ordered LuSe0.75S0.25 in Pm-3m by PET-OMAD-S (machine-learned potential) => shear modulus (Hill average) 16.86 GPa, Young's modulus (Hill average) 47.48 GPa, highest zone-centre vibration of the computed cell 223.4 cm⁻¹, energy of mixing from LuS and LuSe in the Fm-3m structure 16.52 meV/atom
zirconium germanate in Cmmm by rigid-ion Morse (force field) => shear modulus (Hill average) 135.2 GPa, Young's modulus (Hill average) 348.5 GPa
Al5GaP3As3 in P31m by SevenNet-0 (machine-learned potential) => shear modulus (Hill average) 33.64 GPa, Young's modulus (Hill average) 88.19 GPa, highest zone-centre vibration of the computed cell 378.4 cm⁻¹, energy of mixing from Ga2PAs and Al2PAs in the P3m1 structure -0.925 meV/atom, Poisson's ratio (Hill average) 0.310, Vickers hardness (empirical estimate) 5.080 GPa
La6In2CO in P4/mmm by MACE-MPA-0 (machine-learned potential) => shear modulus (Hill average) 32.34 GPa, Young's modulus (Hill average) 81.83 GPa, elastic constant C11 100.5 GPa, elastic constant C12 35.78 GPa, elastic constant C13 37.09 GPa, elastic constant C33 102.1 GPa
TaFe in Pm-3m by PET-OMat-S (machine-learned potential) => shear modulus (Hill average) 59.69 GPa, Young's modulus (Hill average) 163.4 GPa, energy of mixing from Ta and Fe in the Im-3m structure -159.7 meV/atom, Poisson's ratio (Hill average) 0.369, longitudinal speed of sound in a polycrystal 4.580 km/s, transverse speed of sound in a polycrystal 2.089 km/s [observed: Ta0.5Fe0.5 (alloy, R-3m): Young's modulus 271 GPa (nanoindentation)]
Co2NiPtSi8 in P2/m by PET-OMat-S (machine-learned potential) => shear modulus (Hill average) 43.84 GPa, Young's modulus (Hill average) 120.7 GPa, highest zone-centre vibration of the computed cell 397.0 cm⁻¹, energy of mixing from CoNiSi4 and CoPtSi4 in the R-3m structure 7.383 meV/atom, Poisson's ratio (Hill average) 0.377, longitudinal speed of sound in a polycrystal 6.075 km/s
ordered Ga0.6Al0.4As0.4P0.6 in Cm by GFN1-xTB (tight binding) => shear modulus (Hill average) 34.69 GPa, Young's modulus (Hill average) 88.33 GPa, highest zone-centre vibration of the computed cell 392.7 cm⁻¹, energy of mixing from Ga3Al2P5 and Ga3Al2As5 in the Cm structure -20.92 meV/atom
ordered Ge0.25Sn0.75O2 in P2/m by rigid-ion Morse (force field) => shear modulus (Hill average) 123.3 GPa, Young's modulus (Hill average) 313.6 GPa
Bi2Te3 in R-3m by PBE+D3(BJ) => shear modulus (Hill average) 23.01 GPa, Young's modulus (Hill average) 57.37 GPa, elastic constant C11 75.27 GPa, elastic constant C12 18.59 GPa, elastic constant C13 27.12 GPa, elastic constant C33 47.66 GPa [observed: shear modulus 18 GPa (polycrystal, 300 K, resonant ultrasound), Young's modulus 47 GPa (polycrystal, 300 K, resonant ultrasound), C11 68.47 GPa (single crystal, 300 K, sound velocity), C12 21.8 GPa (280 K, ultrasound), C13 27.04 GPa (single crystal, 300 K), C33 47.7 GPa (280 K, ultrasound)]
Ca2TiSnO6 in R3 by DFT (PBEsol) => shear modulus (Hill average) 59.21 GPa, Young's modulus (Hill average) 155.5 GPa, highest zone-centre vibration of the computed cell 645.5 cm⁻¹, energy of mixing from CaTiO3 and CaSnO3 in the R-3 structure 26.80 meV/atom, Poisson's ratio (Hill average) 0.313, longitudinal speed of sound in a polycrystal 6.966 km/s
Sr2HfZrN4 in C2/m by DFT (PBEsol) => shear modulus (Hill average) 120.2 GPa, Young's modulus (Hill average) 290.6 GPa
ordered In0.25Ga0.75Se0.75S0.25 in P3m1 by PBE+D3(BJ) => shear modulus (Hill average) 17.96 GPa, Young's modulus (Hill average) 44.99 GPa, elastic constant C11 85.84 GPa, elastic constant C12 23.48 GPa
c-silicon by SevenNet-l3i5 (machine-learned potential) => shear modulus (Hill average) 48.14 GPa, Young's modulus (Hill average) 123.1 GPa, elastic constant C11 141.9 GPa, elastic constant C12 67.77 GPa, elastic constant C44 57.34 GPa [observed: shear modulus 67 GPa (polycrystal, 298 K), Young's modulus 162 GPa, C11 165.7 GPa (single crystal, 298 K, adiabatic), C12 64.98 GPa, C44 79.6 GPa (diamond, single crystal, pure)]
HgZnSSe in R3m by DFT (PBEsol) => shear modulus (Hill average) 20.88 GPa, Young's modulus (Hill average) 56.37 GPa, elastic constant C11 93.74 GPa, elastic constant C12 47.10 GPa, elastic constant C13 43.70 GPa
TaNbP2 in Imm2 by PET-MAD-S 1.6 (machine-learned potential) => shear modulus (Hill average) 98.39 GPa, Young's modulus (Hill average) 247.4 GPa, Poisson's ratio (Hill average) 0.258
AlInGaAs3 in P1 by PET-OMat-S+D3(BJ) (machine-learned potential) => shear modulus (Hill average) 32.67 GPa, Young's modulus (Hill average) 83.71 GPa, highest zone-centre vibration of the computed cell 352.9 cm⁻¹, energy of mixing from In2GaAs3 and Al2GaAs3 in the Cc structure 2.805 meV/atom, Poisson's ratio (Hill average) 0.281, Vickers hardness (empirical estimate) 4.932 GPa